Simulation summary

DFT-HSE06 predicts that cubic Nb<sub>3</sub>W<sub>5</sub> (Im-3m, no. 229) (remark: without LO-TO splitting) has a highest zone-center phonon of 266 cm-1.
DFT-HSE06 gives trigonal SrLaAg<sub>2</sub>Ga<sub>2</sub> (P-3m1, no. 164) (remark: doubtful: it relaxed to a cell whose proportions differ from the given one's by over 8%; without LO-TO splitting) a highest zone-center phonon of 153 cm-1.
PET-MAD-S 1.6 (machine-learned potential) predicts that In2Al3As5 (I-4m2) (at 2 GPa) (remark: without LO-TO splitting) has a highest zone-center phonon of 389 cm-1.
SevenNet-l3i5 (machine-learned potential) predicts that rhombohedral Ge<sub>9</sub>C (R3m, no. 160) (remark: without LO-TO splitting) has a highest zone-center phonon of 543 cm-1.
PET-MAD-S 1.6 (machine-learned potential) predicts that orthorhombic Si<sub>2</sub>CN<sub>4</sub> (Aea2, no. 41) (-2.4% uniaxial strain parallel to [100]) (remark: without LO-TO splitting) has a highest zone-center phonon of 2269 cm-1.
rigid-ion Morse (force field) predicts that MgGeO<sub>3</sub> ilmenite ((10-10)-plane biaxial strain: +3%) (remark: without LO-TO splitting) has a highest zone-center phonon of 831 cm-1. Experiment gives unstrained MgGeO3 (R-3) a highest zone-centre phonon of 719 cm⁻¹ (powder, 293 K, Raman spectroscopy).
DFT-r2SCAN predicts that tetragonal ordered Cs<sub>1.5</sub>Rb<sub>0.5</sub>Se (P-4m2, no. 115) (remark: without LO-TO splitting) has a highest zone-center phonon of 106 cm-1.
PET-OMAD-S (machine-learned potential) predicts that orthorhombic HfSn<sub>2</sub>GeO<sub>8</sub> (Cmmm, no. 65) (remark: without LO-TO splitting) has a highest zone-center phonon of 768 cm-1.
SevenNet-0 (machine-learned potential) gives tetragonal LaNb<sub>2</sub>Ru<sub>3</sub> (P4/mmm, no. 123) ((100)-plane biaxial strain: +0.8%) (remark: without LO-TO splitting) a highest zone-center phonon of 196 cm-1.
DFT-PBEsol predicts that orthorhombic Ca<sub>2</sub>MgSbAs (Cmc2<sub>1</sub>, no. 36) (remark: without LO-TO splitting) has a highest zone-center phonon of 293 cm-1.
DFT-PBEsol gives tetragonal ZnPbP<sub>2</sub> (I-42d, no. 122) (+3% (001) biaxial strain, out-of-plane dimension fixed) (remark: without LO-TO splitting) a highest zone-center phonon of 302 cm-1.
DFT-r2SCAN gives monoclinic Sr<sub>2</sub>PdPtBi<sub>2</sub> (Pc, no. 7) (remark: without LO-TO splitting) a highest zone-center phonon of 171 cm-1.